## AgMnO2 (space group No. 13)
hybrid DFT (HSE06) results
magnetization M: 0.12 μB per atom

## V2WIn (space group No. 123), same cell size and shape as Ti2WIn
HISS results
magnetization M: 0.95 μB per atom

## Fe2Pd3Zn (space group P4/mmm)
HSEsol results
magnetization M: 1.23 μB per atom

## MnPd2Pb (space group No. 225), +2.4% (001) biaxial strain, out-of-plane dimension fixed
TM results
magnetization M: 1.08 μB per atom

## MnAl (space group P4/mmm), at 10 GPa
HISS results
magnetization M: 1.83 μB per atom

## FeIr3 (space group No. 123)
DFT-LDA results
magnetization M: 0.00 μB per atom

## europium dicarbide (EuC2) (space group No. 139)
PBEsol+U results
remark: doubtful: the result may owe much to the strain of another method's geometry
magnetization M: 2.27 μB per atom
measured: EuC2 (C2/c): saturation moment per atom 2.233 μB (ceramic, 2.5 K, vibrating sample magnetometry up to 14 T)

## VMoS2Se2 (space group P-6m2)
rVV10 results
magnetization M: 0.14 μB per atom

## TiTaO4 (space group I41md)
BEEF-vdW results
magnetization M: 0.17 μB per atom

## IrPdO4 (space group No. 65)
vdW-DF results
magnetization M: 0.13 μB per atom

## Sc2CoIn (space group No. 123), -1.5% (100) biaxial strain
DFT (r2SCAN) results
magnetization M: 0.24 μB per atom

## YFeO3 (space group R-3c)
r²SCAN+SOC results
magnetization M: 0.99 μB per atom

## Mn5Ga (space group No. 65)
DFT (PBEsol) results
magnetization M: 0.57 μB per atom

## Rh10NiPt (space group No. 139)
hybrid DFT (HSE06) results
magnetization M: 0.32 μB per atom

## Ta2Mn2Ir3Rh (space group No. 69)
hybrid DFT (HSE06) results
remark: doubtful: it relaxed to a cell whose proportions differ from the given one's by over 8%
magnetization M: 0.99 μB per atom

## Mg3MnO4 (space group No. 221)
hybrid DFT (HSE06) results
magnetization M: 0.00 μB per atom

## Mn2InAl (space group P4/mmm), on the lattice of Mn2InGa
WC results
magnetization M: 1.21 μB per atom

## Y2Co2Cu (space group Immm), on the lattice of Y2Ir2Cu
PBEsol+SOC results
magnetization M: 0.08 μB per atom

## L12 Fe3Pt (space group Pm-3m), +2.4% biaxial strain in the (110) plane
TM results
magnetization M: 2.19 μB per atom
measured: unstrained Fe3Pt (Cu3Au (L1_2) type, ordered, Pm-3m): saturation moment per atom 2.2 μB (extrapolated to 0 K, magnetization)

## Ag2CdVTe4 (space group I-42m), -1.5% uniaxial strain along [001], other dimensions held
hybrid DFT (HSE06) results
magnetization M: 0.13 μB per atom

## NbAg2Cu (space group No. 123)
DFT-LDA results
remark: doubtful: a missing or small moment may come from starting with too little spin, or none
magnetization M: 0.00 μB per atom

## Nb3CrC4 (space group No. 221)
DFT (PBEsol) results
magnetization M: 0.26 μB per atom

## Ni5Ag (space group No. 123)
DFT (PBEsol) results
magnetization M: 0.48 μB per atom

## L10 NiFe (space group P4/mmm)
DFT (r2SCAN) results
magnetization M: 1.78 μB per atom
measured: Fe0.5Ni0.5 (alloy, Fm-3m): saturation moment per atom 1.69 μB (experimental value quoted from Swartzendruber et al.)